DFT results

Within r2SCAN, ordered In0.2Ga0.4Al0.4As (I-4m2, no. 119) (-1.5% uniaxial strain along [110]) is found to have a lowest ω_opt(Γ) (< 0 if imaginary) of 52.90 1/cm.

Within rev-vdW-DF2, 2H-WS2 (P6_3/mmc, no. 194) is found to have a lowest ω_opt(Γ) (< 0 if imaginary) of 26.43 1/cm, a κl,avg (300 K) of 125.8 W m⁻¹ K⁻¹, a basal-plane (⊥ c) lattice thermal conductivity at T = 300 K of 187.2 W m⁻¹ K⁻¹, a phonon thermal conductivity along the c-axis at 300 K of 3.112 W m⁻¹ K⁻¹ and a direction-averaged lattice contribution to the thermal conductivity at 300 K with every element isotopically pure of 176.8 W m⁻¹ K⁻¹. Measurements on it find a thermal conductivity of 53 W/(m K) (bilayer), a thermal conductivity of 124 W/(m K) (in the basal plane, 295 K) and a thermal conductivity of 2.9 W/(m K) (along c, 295 K, frequency-domain thermoreflectance).